{"compound": "Pt₃TeSe₅", "space_group": "P3m1, trigonal", "system": "+1.6% biaxial strain in the (0001) plane", "method": "r2SCAN+D3(BJ)", "out-of-plane strain ε_⊥ for the (0001) orientation [%]": -3.325}
{"compound": "SrAuBi", "space_group": "P6₃/mmc, hexagonal", "method": "DFT-PBEsol", "formation energy per atom [eV per atom]": -0.7}
{"compound": "trigonal selenium", "space_group": "P3₂21, trigonal", "system": "-3.6% biaxial strain in the (10-10) plane", "method": "PBE+D3(BJ)", "remark": "doubtful", "static k value": 25, "measured": "unstrained Se (trigonal, P3121): static permittivity = 8.5"}
{"compound": "Fe₂CoPd₅", "space_group": "P4/mmm, tetragonal", "method": "SCAN", "near-Fermi-level density of states (DOS, window half-width ≈ 0.2 eV) [states/eV per atom]": 0.450, "spin polarisation in the vicinity of the Fermi level [%]": -47.62, "maximum local spin moment [μ_B]": 3.389}
{"compound": "ordered W₀.₅Mo₀.₅Se₂", "space_group": "P3̄m1, trigonal", "method": "optB86b-vdW", "calculated VBM–CBM gap [eV]": 0.9, "measured": "W0.5Mo0.5Se2 (monolayer, P63/mmc): optical gap = 1.63 eV (monolayer, 12 K, photoluminescence)"}
{"compound": "TiSi₃O₈", "space_group": "Immm, orthorhombic", "system": "on the lattice of SnSi3O8", "method": "hybrid DFT (HSE06)", "calculated direct gap E_g,dir [eV]": 3.404}
{"compound": "SbGa4PAs4", "space_group": "Cm", "method": "DFT-PBEsol", "remark": "doubtful: the gap is so narrow that the bands may be inverted", "hole effective mass (harmonic mean over directions) [mₑ]": 0.531}
{"compound": "wurtzite zinc sulfide", "method": "PBE+D3", "volume [Å³/atom]": 20, "measured": "volume = 19.81 Å³/atom (diffraction)"}
{"compound": "CsCl-type TaMo", "method": "DFT-PBEsol", "volume [Å³/atom]": 16}
{"compound": "ordered GaTe₀.₂₅Se₀.₂₅S₀.₅", "space_group": "P3m1, trigonal", "method": "PET-MAD-S 1.6+D3(BJ) (machine-learned potential)", "bulk elastic modulus [GPa]": 33}
{"compound": "bcc iron", "method": "revPBE", "near-Fermi-level density of states (DOS, window half-width ≈ 0.2 eV) [states/eV per atom]": 0.982, "mean Fermi speed [10⁵ m/s]": 3.848, "spin polarisation in the vicinity of the Fermi level [%]": 42.50, "modulus of rigidity (Hill average) [GPa]": 72.51, "polycrystalline Young's modulus (Hill) [GPa]": 190.3, "C11 [GPa]": 245.3, "measured": "shear modulus = 82 GPa (α, 293 K), Young's modulus = 210 GPa (α, 293 K), C11 = 237 GPa (α, single crystal)"}
{"compound": "Ga₂AlAs₃", "space_group": "P3m1, trigonal", "method": "PET-OMAD-S+D3(BJ) (machine-learned potential)", "volume [Å³/atom]": 22}
{"compound": "TaCo₂Cu", "space_group": "P3m1, trigonal", "method": "DFT-PBEsol", "ρ_calc [g cm⁻³]": 11.78, "mean nearest-neighbour (NN) spacing [Å]": 2.490, "lattice parameter a [Å]": 2.655, "c-axis length [Å]": 8.364, "mean bond length between the Ta site and its 12 nearest neighbours [Å]": 2.694}
{"compound": "TaNb3N4", "space_group": "Pmm2", "method": "DFT (r2SCAN)", "near-Fermi-level density of states (DOS, window half-width ≈ 0.2 eV) [states/eV per atom]": 0.180}
{"compound": "manganese selenide", "space_group": "I4̄m2, tetragonal", "system": "-2% biaxial strain in the (110) plane", "method": "hybrid DFT (HSE06)", "magnetic moment [μB per atom]": 0.0}
{"compound": "Ru₇Co", "space_group": "P4/mmm, tetragonal", "system": "-0.8% uniaxial strain along [001]", "method": "DFT-PBE", "near-Fermi-level density of states (DOS, window half-width ≈ 0.2 eV) [states/eV per atom]": 1.121}
{"compound": "titanium monosilicide", "space_group": "Cmmm, orthorhombic", "system": "-0.5% biaxial strain in the (010) plane", "method": "DFT-PBE", "calculated VBM–CBM gap [eV]": 0.0, "measured": "unstrained TiSi (Pnma): band gap = 0 eV (metallic, no gap)"}
{"compound": "B2 AgMg", "space_group": "Pm3̄m, cubic", "system": "on the lattice of AgCd", "method": "DFT-PBEsol", "near-Fermi-level density of states (DOS, window half-width ≈ 0.2 eV) [states/eV per atom]": 0.288, "mean Fermi speed [10⁵ m/s]": 13.00, "modulus of rigidity (Hill average) [GPa]": 32.92, "polycrystalline Young's modulus (Hill) [GPa]": 84.50, "C11 [GPa]": 84.68, "C12 [GPa]": 55.28, "measured": "unstrained AgMg (B2, Pm-3m): C12 = 56 GPa (single crystal, 298 K); unstrained AgMg (beta', Pm-3m): C11 = 83.8 GPa (single crystal, 300 K)"}
{"compound": "brucite MgH₂O₂", "space_group": "P3̄m1, trigonal", "system": "+6.75% shear strain between [0001] and [1-100]", "method": "rev-vdW-DF2", "calculated direct gap E_g,dir [eV]": 4.270}
{"compound": "AuBS₂", "space_group": "I4̄2d, tetragonal", "system": "on the lattice of AgBS2", "method": "DFT-PBE", "conduction-band effective mass [mₑ]": 0.21}
{"compound": "VTaSe₄", "space_group": "P6̄m2, hexagonal", "system": "-3% biaxial strain in the (0001) plane", "method": "DFT-PBE", "magnetic moment [μB per atom]": 0.2}
{"compound": "hafnium trisulfide", "system": "two-dimensional structure", "method": "hybrid DFT (HSE06)", "calculated VBM–CBM gap [eV]": 2.0}
{"compound": "AuCuSn₈", "space_group": "C222, orthorhombic", "system": "+1% uniaxial strain along [010]", "method": "SevenNet-0 (machine-learned potential)", "strain energy per atom [meV/atom]": 0.233, "applied uniaxial stress (σ > 0 for tension) [GPa]": 0.291}
{"compound": "MgLaTl", "space_group": "P6̄2m, hexagonal", "system": "+1.6% uniaxial strain along [11-20]", "method": "DFT-PBE", "remark": "doubtful", "near-Fermi-level density of states (DOS, window half-width ≈ 0.2 eV) [states/eV per atom]": 0.282}